Q: What does r2SCAN give for Pb$_{2}$P$_{2}$O$_{7}$ (C2/m)?
A: The onset of strong absorption (10 per μm) is 4.676 eV, the reflectance at 589 nm is 9.948 %, the refractive index at 589 nm is 1.921, the extinction coefficient at 589 nm is 0.000, the refractive index at 193 nm is 2.114 and the extinction coefficient at 193 nm is 0.826.

Q: What does HSEsol give for HfZr2Pd4Ge2Si2 (Immm)?
A: The volume is 16.0 Å³/atom.

Q: What does r2SCAN give for Cr$_{3}$Al$_{2}$B$_{2}$ (Cmmm) ((001) biaxial strain, ε = +2%) (remark: not the ground state)?
A: The net moment is 0.54 μB/atom.

When unstrained FeSi2 (Cmce) is measured, the hole mass is 0.9 m_e (multi-band fit to Udono's measured conductivity).
Q: What does r2SCAN give for FeSi2 (Cmce) (+3% biaxial strain in the (100) plane)?
A: The hole mass (harmonic mean over directions) is 0.268 m_e, the energy relative to the unstrained cell is 31.04 meV/atom and the mean in-plane stress, positive in tension is 12.81 GPa.

Task: estimate the HSE03 result for Co$_{2}$Pt$_{2}$Ni$_{3}$ (C2/m) (+0.8% axial strain in the [010] direction).
Answer: computed band gap 0.00 eV

Q: What does PBEsol give for CoTeO (P4/nmm)?
A: The volume is 17.2 Å³/atom.

Task: estimate the PBEsol result for Mn$_{3}$Al$_{4}$ (I4/mmm).
Answer: density of states within about 0.2 eV of the Fermi level 0.684 states/eV per atom, spin polarisation near the Fermi level -40.45 % and largest spin moment on one atom 0.943 μB

Task: estimate the PBEsol result for V$_{2}$CrMo$_{3}$Mn$_{6}$ (I4mm) (pressurized to 6 GPa).
Answer: density of states within about 0.4 eV of the Fermi level 1.060 states/eV per atom

Task: estimate the PBEsol result for Ag$_{6}$PO$_{5}$Br (F$\bar{4}$3m).
Answer: density of states within about 0.4 eV of the Fermi level 0.440 states/eV per atom

Task: estimate the r2SCAN result for VCoGe (Pnma) (-1.6% biaxial strain in the (001) plane).
Answer: mean in-plane stress, positive in tension -5.544 GPa

Q: What does r2SCAN give for Sr2ZrIrO6 (C2/m)?
A: The transverse speed of sound in a polycrystal is 2.684 km/s and the elastic Debye temperature is 382.6 K.

Q: What does HSEsol give for Y3Fe2Au (P4/mmm)?
A: The net moment is 1.06 μB/atom.